Calculated properties

DFT (PBEsol) gives L12 Pt3In (+0.8% biaxial strain in the (111) plane) a volume of 16.0 Å³/atom. Measurements on unstrained Pt3In (Pm-3m) find a volume of 15.86 Å³/atom (diffraction).
optB88-vdW predicts that ZrMoSe3Te [P3m1] (-0.8% biaxial strain in the (0001) plane) has a volume of 24.7 Å³/atom.
AM05 predicts that In3ScAl2N6 [P31m] (-2.4% uniaxial strain along [11-20]) has a volume of 13.5 Å³/atom.
DFT (PBE) gives Na2PdC2 [P-3m1] (+1% biaxial strain in the (0001) plane) a volume of 18.8 Å³/atom.
PET-OMAD-S (machine-learned potential) predicts that La2Y2Si3 [P-6m2] has a volume of 30.5 Å³/atom.
DFT-LDA predicts that ordered Zr0.5Ti0.5O2 [Cmmm] (+1.6% biaxial strain in the (100) plane) has a volume of 11.5 Å³/atom.
PET-OMAD-S (machine-learned potential) gives ordered InP0.6As0.4 [R3m] a volume of 26.5 Å³/atom.
r2SCAN meta-GGA predicts that 2H-SiC [P63mc] has a volume of 10.3 Å³/atom. In the lab, it shows a volume of 10.34 Å³/atom (diffraction).